Simulation summary

[rVV10] VSnS3Te (space group P3m1) (remark: doubtful: it relaxed to a cell whose proportions differ from the given one's by over 8%): enthalpy of formation = -0.49 eV per atom
[rev-vdW-DF2] K4IBrCl2F4 (space group Amm2), -3% biaxial strain in the (001) plane: calculated minimum direct band gap = 1.615 eV
[DFT (r2SCAN)] TaTi2AlB8 (space group P6/mmm): enthalpy of formation = -0.74 eV per atom
[Buckingham (force field)] anatase TiO2 (space group I41/amd), +1.6% uniaxial strain along [001], other dimensions held (remark: without LO-TO splitting): top zone-centre optical mode = 815 1/cm; vs measured: unstrained TiO2 (anatase, I41/amd): highest zone-centre phonon = 639 cm⁻¹ (powder, Raman)